First-principles data

Calculations on Mg₂GeSiO₆ [R3] (biaxial ε∥ = -1.2%, (0001) plane) with HSE06@PBE yield a computed smallest direct gap of 6.866 eV.
With PBE+D3(BJ), we obtain for MoSSe [P3m1] (biaxial ε∥ = +1.5%, (0001) plane) a computed smallest direct gap of 0.710 eV.
Calculations on iron(II) bromide [P4₂/mnm] with GGA-PBE (remark: not the ground state) yield a volumetric mass density of 4.704 g/cm³, an average nearest-neighbor distance ⟨dNN⟩ of 2.587 Å, an a-axis length of 6.308 Å, a unit-cell parameter c of 3.826 Å and an average distance from the Br site to its 3 nearest neighbors of 2.631 Å. Experiment gives FeBr2 (P-3m1) a density of 4.62 g/cm³.
Calculations on Li₂NbBiO₆ [R-3] with GGA-PBE (remark: without LO-TO splitting) yield a highest phonon wavenumber at q = 0 (without LO–TO splitting) of 721 cm-1.
Calculations on a 2D form of chromium ditelluride (uniaxially strained by -1.6% along a shortest lattice vector) with GGA-PBEsol yield an average nearest-neighbor distance ⟨dNN⟩ of 2.653 Å, a thickness t measured between outermost atomic centres of 3.314 Å, a d_min(Te–first shell) of 2.653 Å, a first-shell Te bond distance (max.) of 2.665 Å and an in-plane strain perpendicular to the loading direction of 0.742 %.
Calculations on ThHf₂O₆ [P-31m] with BLYP (remark: doubtful: it includes the strain energy of another functional's geometry) yield a formation energy of -3.80 eV atom⁻¹.
Calculations on Sn2CO6 [C222] with GGA-PBE yield an electron effective mass of 0.41 mₑ.
With vdW-DF-cx, we obtain for SrZrO₂Br₂ [P4mm] (lattice parameters set to CdZrO₂Br₂ values) a computed smallest direct gap of 2.007 eV.
With GGA-PBEsol, we obtain for K₂NaCl₃ [P-3m1] an a-axis length of 4.250 Å, a unit-cell parameter c of 10.52 Å, a volumetric mass density of 2.095 g/cm³, an average nearest-neighbor distance ⟨dNN⟩ of 2.984 Å, a d_min(K–first shell) of 3.086 Å and a first-shell K bond distance (max.) of 3.088 Å.
Calculations on Cs₄Au₆S₅ [P31m] (pressurized to 1 GPa) with PET-MAD-S 1.6 (machine-learned potential) yield an average volume per atom of 31.2 Å3/atom. Experimentally, Cs4Au6S5 (P31m) at ambient pressure has a volume of 32.04 Å³/atom (diffraction).
Calculations on Ag₆Cr₂O₈BrCl [P4mm] (uniaxially strained by -3% along [100]) with DFT-LDA yield a strain energy of 2.364 meV per atom and a uniaxial stress σ (positive in tension) of -1.736 GPa.
Calculations on hexagonal indium nitride (biaxial ε∥ = +3%, (0001) plane) with GFN1-xTB (tight binding) yield an average volume per atom of 18.0 Å3/atom. When unstrained InN (P63mc) is measured, the volume is 15.39 Å³/atom (diffraction).